[GFN1-xTB (tight binding)] SiGe (Pmm2) (remark: without LO-TO splitting): top zone-centre optical mode = 403 cm⁻¹; vs measured: Si0.5Ge0.5 (diamond-type random alloy, Fd-3m): highest zone-centre phonon = 490 cm⁻¹ (film, 300 K, Raman scattering)
[optB86b-vdW] hexagonal diamond Si (P63/mmc), +1.5% biaxial strain in the (0001) plane (remark: without LO-TO splitting): top zone-centre optical mode = 494 cm⁻¹; vs measured: unstrained Si (4-layer polytype, P63/mmc): highest zone-centre phonon = 516 cm⁻¹ (powder, Raman at room temperature)
[DFT (PBEsol)] Cr3GaO (No. 221), at 15 GPa (remark: without LO-TO splitting): top zone-centre optical mode = 590 cm⁻¹
[DFT (PBE)] InBPSb (No. 160) (remark: without LO-TO splitting): top zone-centre optical mode = 665 cm⁻¹
[DFT (PBEsol)] VBO3 (No. 167), on the lattice of CrBO3 (remark: without LO-TO splitting): top zone-centre optical mode = 1209 cm⁻¹
[PET-OMat-S (machine-learned potential)] In6GaNAs6 (No. 160) (remark: without LO-TO splitting): top zone-centre optical mode = 480 cm⁻¹
[PET-OMAD-S+D3(BJ) (machine-learned potential)] Sn4Se3S5 (No. 8) (remark: without LO-TO splitting): top zone-centre optical mode = 311 cm⁻¹
[PET-OMat-S (machine-learned potential)] VGeSi (No. 22) (remark: without LO-TO splitting): top zone-centre optical mode = 396 cm⁻¹